We ran rev-vdW-DF2 on rhombohedral ordered In0.5Ga0.5S (R3m, no. 160) (remark: doubtful: it includes the strain energy of another functional's geometry) and found that its formation energy is -0.64 eV/atom.

When a sheet of HfZrSe4 (C2/m) (2 layers) is calculated with optB88-vdW, the electron affinity is 5.37 eV.

We ran HSE06@PBE on a V_O^× center (site 1 of 6) in orthorhombic ordered Hf0.25Zr0.75O2 (Pmm2, no. 25) (simulation box of 24 atoms) and found that its calculated widest gap near the Fermi level is 3.569 eV and its calculated gap between filled and empty levels is 1.978 eV.

We ran DFT-PBEsol on a Fe_Ru center in orthorhombic ThRu2B2 (Fddd, no. 70) (12.5% Fe doping) and found that its density of states within about 0.4 eV of the Fermi level is 0.388 states/eV per atom.

We ran DFT-PBEsol on monoclinic ordered Hf0.25Zr0.25Ti0.5O2 (Pm, no. 6) and found that its volume is 10.6 Å³/atom.

We ran PET-MAD-S 1.6 (machine-learned potential) on a V_Si^× center (site 2 of 2) in trigonal ordered Si3Sn1.5Ge0.5C (P3, no. 143) (relative to the pure elements, supercell of 36 atoms) and found that its formation energy is 2.99 eV.

We ran Stillinger-Weber (force field) on rhombohedral ordered Zn0.75Cd0.25Te0.75Se0.25 (R3m, no. 160) and found that its shear modulus (Hill average) is 25.20 GPa, its Young's modulus (Hill average) is 66.21 GPa, its highest zone-centre vibration of the computed cell is 295.1 cm⁻¹, its energy of mixing from Zn3CdTe4 and Zn3CdSe4 in the P-43m structure is 10.92 meV/atom, its Poisson's ratio (Hill average) is 0.314 and its longitudinal speed of sound in a polycrystal is 4.047 km/s.

We ran PET-OMAD-S (machine-learned potential) on a Sb_Te center (next to 3 W) in monoclinic NbWSe3Te (Pm, no. 6) (1 out of 4) (remark: doubtful: it includes the strain energy of another functional's geometry) and found that its substitution energy is 0.77 eV.

We ran DFT (LDA) on a two-dimensional crystal of trigonal HfSeTe (P-3m1, no. 164) (2-layer slab) and found that its calculated band gap is 0.00 eV.

We ran DFT-r2SCAN on O'3-NaNiO2 (C2/m) and found that its lattice constant a is 5.326 Å, its lattice constant b is 2.828 Å, its lattice constant c is 5.538 Å, its density is 4.843 g/cm³, its mean distance to the nearest neighbour is 2.001 Å and its β of the conventional cell is 110.8 °. Measurements on it find a = 5.321, b = 2.844, c = 5.582 Å (powder diffraction, on the paper's own axes) and a density of 4.72 g/cm³ (monoclinic low-temperature form).

When a (11-20)-oriented surface of rhombohedral NaSn2As2 (R-3m, no. 166) (d_slab = 6.1 Å) is calculated with DFT-r2SCAN, the work function is 4.54 eV.

When a Ta_Sc center in hexagonal ScHf5 (P-62m, no. 189) (1 out of 6) is calculated with DFT (LDA) (remark: doubtful: it includes the strain energy of another functional's geometry), the substitution energy is 0.72 eV.

We ran DFT-PBEsol on a (110)-oriented surface of rock-salt titanium mononitride (d_slab = 4.5 Å) and found that its work function is 3.26 eV. Experimentally, TiN (Fm-3m) has a work function of 4.5 eV.

When monoclinic ZrSnGeSi3N8 (Pm, no. 6) is calculated with r2SCAN+rVV10, the calculated band gap is 2.41 eV.

We ran HSE06@PBE on a (11-20)-oriented surface of rhombohedral Cs4CdAsP (R3m, no. 160) (d_slab = 9.3 Å) and found that its electron affinity is 1.93 eV.

When a V_Te^× center (6-fold site) in rhombohedral Sb2Te3 (antimony tritelluride) (R-3m, no. 166) (35-atom supercell, Sb-rich conditions) is calculated with r2SCAN+D3(BJ) (remark: doubtful: it includes the strain energy of another functional's geometry), the formation energy is 1.55 eV.

When a two-dimensional crystal of W2MoS6 is calculated with TPSS, the ionization potential is 5.82 eV.

When rhombohedral GeBi2Te4 (R3m, no. 160) is calculated with DFT-r2SCAN (remark: doubtful), the electron effective mass is 0.14 m_e.

When a (11-20)-oriented surface of rhombohedral Mg2Sn2As3 (R3m, no. 160) (d_slab = 8.1 Å) is calculated with DFT-PBEsol, the calculated band gap is 0.42 eV.

We ran r2SCAN+SOC on a neutral Ge-on-Si antisite (site 5 of 12) in SnGe3Si12 (P1) (32-atom cell, from the pure elements) (remark: doubtful: it includes the strain energy of another functional's geometry) and found that its formation energy is -0.01 eV.

We ran DFT-PBE on S substituting for Te (next to 3 Pt) in PtPdTe4 (P-3m1) (1 in 16) (remark: doubtful: it includes the strain energy of another functional's geometry) and found that its substitution energy is 0.33 eV.

When chalcopyrite silver gallium ditelluride is calculated with DFT-PBEsol, the density is 6.024 g/cm³, the mean distance to the nearest neighbour is 2.663 Å, the lattice constant a is 6.270 Å, the lattice constant c is 12.14 Å and the mean distance from Ga to its 4 nearest neighbours is 2.638 Å. Experiment gives it a density of 6.05 g/cm³ (chalcopyrite, X-ray) and a = 6.29, c = 11.94 Å.

When a (11-20)-oriented surface of trigonal CuAgInSn (P3m1, no. 156) (d_slab = 4.3 Å) is calculated with DFT-PBEsol, the mean distance to the nearest neighbour is 2.601 Å, the distance between the film's outermost nuclei is 2.304 Å and the shortest distance between two atoms is 2.578 Å.

We ran HSE06@PBE on a (11-20)-oriented surface of trigonal ordered In0.25Ga0.25Al0.5N (P3m1, no. 156) (d_slab = 6.5 Å) and found that its calculated smallest direct gap is 2.398 eV.